Computed values

At the DFT-PBEsol level, beta-NaFeO2-type ZnGeN2 shows a calculated energy gap of 1.6 eV. When it is measured, the band gap is 3.2 eV (powder, diffuse reflectance at room temperature).
According to optB88-vdW, TaWMo2S8 [No. 44] has a calculated energy gap of 0.0 eV.
At the GW (G0W0@PBE) level, SnGeO4 [P-3m1] shows a calculated energy gap of 2.7 eV.
At the DFT-PBE level, BaWP2O8 [C2/m] shows a calculated energy gap of 0.0 eV.